First-principles data

r2SCAN meta-GGA run on V5S4 (I4/m) finished: cell length a = 8.930 angstrom, lattice parameter c = 3.167 angstrom, ρ = 5.036 g cm⁻³, mean nearest-neighbour distance = 2.339 angstrom, minimum atomic pair distance r_min = 2.320 angstrom; vs observed: a = 8.988, c = 3.224 Å (diffraction)
r2SCAN meta-GGA run on La3CSb (P63/mmc), (10-10) surface, 6.0 Å film finished: E_surf = 0.58 J/m^2